r2SCAN+rVV10 predicts that I₆Pb₅S₂ [C2/m] has a me* of 0.48 m_0.
r2SCAN+rVV10 predicts that Br₃Fr₂O₂Rb₅ [I4/mmm] has a mean net atomic charge of Fr from Bader analysis of 0.79 e, a mean net atomic charge of Rb from Bader analysis of 0.79 e, a mean net atomic charge of O from Bader analysis of -1.50 e and a mean net atomic charge of Br from Bader analysis of -0.85 e.
r2SCAN meta-GGA gives BiPd [P6₃/mmc] a cell volume per atom of 22.6 Å³ per atom. As measured, it has a volume of 22.04 Å³/atom (diffraction).
r2SCAN+rVV10 gives Rb₂S₆Sr₂U [C2/m] a centroid of the occupied S 3p PDOS (E_VBM = 0) of -1.28 eV.